Calculations on L12 PtNi3 (space group Pm-3m) (at 2 GPa) with DFT (PBE) yield an average volume per atom of 12.1 Å^3/atom.
Calculations on AlTiO3 (space group P3m1) with DFT-LDA yield a calculated band gap of 0.00 eV.
With DFT (PBE), we obtain for MgAl2O4 (space group R3m) (-1.5% biaxial strain in the (0001) plane, other dimensions held) (remark: without LO-TO splitting) a top zone-centre optical mode of 780 cm⁻¹. As measured, unstrained MgAl2O4 (cubic spinel, Fd-3m) has a highest zone-centre phonon of 768 cm⁻¹ (single crystal, confocal Raman).
Calculations on BaSbCl (space group #9) (+1% strain applied along the [010] axis) with DFT (PBE) (remark: doubtful: the gap is so narrow that the bands may be crossed or inverted) yield a calculated lowest direct bandgap of 0.306 eV.